Measurements on CoCrO4 (Cmcm) find a volume of 11.92 Å³/atom (diffraction). Calculations on CoCrO<sub>4</sub> (#63) with HSE06 yield a mean atomic volume of 12 A^3/atom.

In the lab, SiSe2 (phase not stated) shows a band gap of 2.4 eV. With HSE06, we obtain for SiSe<sub>2</sub> (#14) a computed bandgap energy of 3.2 eV.

Calculations on the (11-2) surface of Ag2Te2Se (R-3m) with r²SCAN+rVV10 yield a surface energy σ of 0.4 J/m2.

With r²SCAN, we obtain for Ru2NbGe (I4/mmm) a density of 10.37 g cm⁻³, an energy relative to the most stable decomposition products of 79 meV atom⁻¹, an E<sub>coh</sub> of 6.06 eV atom⁻¹ and a density of states at the Fermi energy of 0.65 per eV per atom.

Calculations on Ni8Ge (I4/mmm) with r²SCAN yield a bulk modulus B<sub>0</sub> of 212 GPa.

Calculations on Ge3TeSe2 (P3m1) with HSE06 yield a computed bandgap energy of 0.7 eV.

Calculations on the (0001) surface of Ti5Ga3Al (P63/mcm) with r²SCAN (remark: perhaps lowered by a distortion) yield a surface energy σ of 1.9 J/m2.

Calculations on CoNbO4 (I41md) with r²SCAN yield a formation energy from the elements of -2.2 eV atom⁻¹.

With r²SCAN, we obtain for Ga<sub>2</sub>AsS(101) (#123) a surface energy σ of 0.2 J/m2.

Calculations on YSc<sub>2</sub>Rh (#62) with r²SCAN yield a surface energy of the most stable facet and termination of 1.01 J/m2 and a Φ (lowest-energy face, lowest-energy termination) of 2.99 eV.

Calculations on Nd<sub>2</sub>Si<sub>2</sub>O<sub>7</sub> (#227) with r²SCAN (remark: 4f moments left out) yield a total magnetic moment per atom of 0.0 Bohr magnetons per atom.

With HSE06, we obtain for AgPdF<sub>4</sub> (#12) a computed bandgap energy of 1.5 eV.

With a learned potential, on slabs that it relaxed and DFT didn't, we obtain for Ge<sub>2</sub>SiO<sub>6</sub> (#72) (face: (1 1 -1)) a weighted surface energy ⟨γ⟩ from the Wulff construction (slabs optimised with an ML potential, not with DFT) of 1.628 J/m2, an area fraction of the dominant facet family in the Wulff shape (MLIP-relaxed slabs, no DFT relaxation) of 25 %, a flatness of the equilibrium crystal shape from slabs relaxed with a machine-learning potential rather than DFT of 1.2, an elongation of the Wulff polyhedron based on surface slabs relaxed by a machine-learned force field instead of DFT of 1.04, a sphericity Ψ of the Wulff construction from slabs optimized with a machine-learned interatomic potential and not with DFT of 0.95 and an A<sub>11−1</sub>/A<sub>total</sub> in the Wulff construction (slabs relaxed by MLIP, not by DFT) of 20 %.

With r²SCAN+rVV10, we obtain for CaYBiS<sub>4</sub> (#10) a total magnetic moment per atom of 0.0 Bohr magnetons per atom.

Calculations on the (0001) surface of 2H-NbS2 (P63/mmc) with r²SCAN yield a workfunction of 6.2 eV.

With HSE06, we obtain for KSrBiHfO<sub>6</sub> (#216) a total magnetic moment per atom of 0.0 Bohr magnetons per atom.